With GFN1-xTB (tight binding), we obtain for InGaAlP3 (P3m1) (under biaxial strain of -3% in the (0001) plane, other dimensions fixed) a strain-induced change in total energy of 23.66 meV/atom and a half-trace of the in-plane stress tensor (compression negative) of -5.820 GPa. In experiments on InTe (Fm-3m) at ambient pressure, the volume is 29.22 Å³/atom (diffraction). Calculations on rock-salt InTe (P = 2 GPa) with LAK yield an average volume per atom of 31.0 Å3/atom.